According to MACE-MPA-0 (machine-learned potential), SnGeSi2O8 in Pmmm, No. 47 has a mean atomic volume of 9.6 A^3/atom.

According to PBE, InAl2P3 in Cmc21, No. 36 (biaxially strained by -0.75% in the (001) plane) has a mean atomic volume of 22.2 A^3/atom.

When ZrH2 (I4/mmm) at ambient pressure is measured, the volume is 9.25 Å³/atom (diffraction). At the PET-MAD-S 1.6 (machine-learned potential) level, ε-ZrH2 in I4/mmm, No. 139 (at p = 12 GPa) shows a mean atomic volume of 8.4 A^3/atom.

As measured, TaN (P-62m) has a volume of 11.34 Å³/atom (diffraction). At the revTPSS level, epsilon-TaN in P-62m, No. 189 shows a mean atomic volume of 11.4 A^3/atom.

Experiment gives unstrained Li2O (Fm-3m) a volume of 8.19 Å³/atom (diffraction). According to r²SCAN, Li2O in Fm-3m, No. 225 (biaxially strained by -1.6% in the (111) plane) has a mean atomic volume of 8.0 A^3/atom.

At the PET-OMat-S (machine-learned potential) level, FeNi3B2 in Fmm2, No. 42 (+3% uniaxial deformation along [010]) (remark: not the ground state) shows a mean atomic volume of 8.9 A^3/atom.

At the r²SCAN level, Sr2TiGeO6 in Fm-3m, No. 225 shows a mean atomic volume of 11.4 A^3/atom.

At the PBE level, ordered Sn0.1Si0.4Ge0.5 in I-4m2, No. 119 (biaxially strained by -3.6% in the (001) plane) shows a mean atomic volume of 22.3 A^3/atom.

According to LDA, ordered Cd0.5Zn0.5Se in R3m, No. 160 has a mean atomic volume of 24.2 A^3/atom.

At the MACE-MPA-0 (machine-learned potential) level, Cs2SbCl6 in I41/amd, No. 141 (biaxially strained by -4.5% in the (100) plane) shows a mean atomic volume of 34.3 A^3/atom.

According to PBE+D3(BJ), Bi3SbTe6 in R3m has a mean atomic volume of 33.1 A^3/atom.

Measurements on LaScO3 (Pnma) find a volume of 13.31 Å³/atom (diffraction). According to PBE, LaScO3 in P21/m has a mean atomic volume of 16.2 A^3/atom.